First-principles data

Compound & Space group & Case & Theory & Remark & Result & experiment \\
\hline
rhombohedral SrIrGe$_2$ & R-3m & +2.25% biaxial strain in the (0001) plane & PBEsol & - & mean atomic volume 21.1 Å³ per atom & - \\
orthorhombic MgSi$_2$O$_5$ & Cmcm & - & rigid-ion Morse (force field) & doubtful: it relaxed to a cell whose proportions differ from the given one's by over 8% & lowest Γ-point phonon frequency excluding acoustic modes (imaginary reported as negative) -43.68 cm^-1 & - \\
orthorhombic Y$_2$Sc & Cmcm & - & PBEsol & - & intrinsic resistivity at 300 K 63.3 μΩ·cm & - \\
trigonal Ti$_3$RuAl$_2$N$_2$ & P3m1 & - & PBEsol & - & mean atomic volume 12.9 Å³ per atom & - \\
hexagonal Mg$_6$RuIn$_2$ & P-62m & - & PBEsol & - & mean atomic volume 20.6 Å³ per atom & - \\
monoclinic Ta$_3$Ag$_2$Au & C2/m & - & PBEsol & - & D$_{calc}$ 15.65 g cm⁻³; average nearest-neighbour interatomic distance 2.823 Å; lattice parameter a 9.353 Å; unit-cell edge length b 3.994 Å; cell parameter along the c axis 5.821 Å; lattice angle β of the conventional cell 111.2 ° & - \\
rhombohedral Nb$_2$W$_2$O$_{11}$ & R-3m & - & rVV10 & doubtful & orientationally averaged effective hole mass (harmonic average) 2.612 m_0 & - \\
Sc4Au6CuPd & I4mm & - & PBEsol & - & density of electronic states g(E) within roughly 0.4 eV on either side of the Fermi level 0.387 states/eV per atom; Voigt–Reuss–Hill shear modulus 53.25 GPa; aggregate Young's modulus Y (VRH) 141.4 GPa; elastic modulus C$_{11}$ 242.3 GPa; elastic modulus C$_{12}$ 49.43 GPa; elastic modulus C$_{13}$ 102.6 GPa & - \\
monoclinic Ca$_4$O$_4$BrCl$_3$ & Cm & - & r2SCAN+D3(BJ) & - & mean interatomic distance between chlorine and its 3 nearest neighbouring atoms 2.721 Å; mean interatomic distance between bromine and its 3 nearest neighbouring atoms 2.859 Å & - \\
orthorhombic V$_4$CrMo$_3$ & Fmmm & - & HSE06 & - & lowest Γ-point phonon frequency excluding acoustic modes (imaginary reported as negative) 172.3 cm^-1 & - \\
tetragonal ScZrZnCd & I4/mmm & - & PET-MAD-S 1.6 (machine-learned potential) & - & bulk modulus 82 GPa & - \\
orthorhombic VAl & Cmmm & - & LDA & - & density of electronic states g(E) within roughly 0.4 eV on either side of the Fermi level 0.735 states/eV per atom & - \\
TiV2Si6 & C222 & - & PBEsol & - & intrinsic resistivity at 300 K 18.0 μΩ·cm & - \\
monoclinic Sc$_3$Co$_6$ZnIn$_2$ & C2/m & - & r2SCAN+rVV10 & - & E$_f$ -0.10 eV per atom & - \\
hcp Cd & P63/mmc & - & r2SCAN & - & mean atomic volume 22.2 Å³ per atom & volume 21.59 Å³/atom (diffraction) \\
tetragonal MnW$_3$V$_8$ & P-4m2 & - & PBEsol & - & density of electronic states g(E) within roughly 0.4 eV on either side of the Fermi level 0.821 states/eV per atom; spin polarization near the Fermi level 28.65 %; Voigt–Reuss–Hill shear modulus 85.25 GPa; aggregate Young's modulus Y (VRH) 226.8 GPa; largest normal-mode wavenumber at the simulation cell's Brillouin-zone center 452.8 cm^-1; highest spin magnetic moment among all atomic sites 2.449 μB & - \\
rhombohedral CoIr$_3$Sb$_4$Te$_4$ & R3 & +1.2% biaxial strain in the (0001) plane & PET-OMat-S (machine-learned potential) & without LO-TO splitting & highest-frequency Γ mode without LO–TO splitting 217 cm^-1 & - \\
Ca2Co4B4ON & Cmmm & - & PBEsol+SOC & - & density of electronic states g(E) within roughly 0.4 eV on either side of the Fermi level 0.539 states/eV per atom & - \\
trigonal Ge$_3$Ga$_3$Sb$_3$SeS$_2$ & P31m & - & HSE06+D3(BJ) & - & E$_f$ -0.27 eV per atom & - \\
tetragonal MnCuZn$_6$ & P4/mmm & - & PBEsol+SOC & - & density of electronic states g(E) within roughly 0.2 eV on either side of the Fermi level 0.328 states/eV per atom; highest spin magnetic moment among all atomic sites 3.053 μB; largest orbital moment magnitude on any atom 0.013 μB & - \\
Ti3AgN2 & P63/mmc & - & PBEsol & - & elastic modulus C$_{44}$ 48.14 GPa; ν (Hill average) 0.311; isotropic aggregate V$_P$ 6.655 km s⁻¹; S-wave velocity of the polycrystalline material 3.487 km s⁻¹; Debye temperature from elastic constants 507.8 K & - \\
monoclinic V$_5$Ni & P2/m & +1% biaxial strain in the (001) plane & HSE06 & - & mean atomic volume 12.6 Å³ per atom & - \\
Cd2Zn3O5 & Cm & +2.4% uniaxial strain along [100], other dimensions held & HSE06 & without LO-TO splitting & highest-frequency Γ mode without LO–TO splitting 528 cm^-1 & - \\
Fe3GaAl2 & P4/mmm & - & PBEsol & without LO-TO splitting & highest-frequency Γ mode without LO–TO splitting 345 cm^-1 & - \\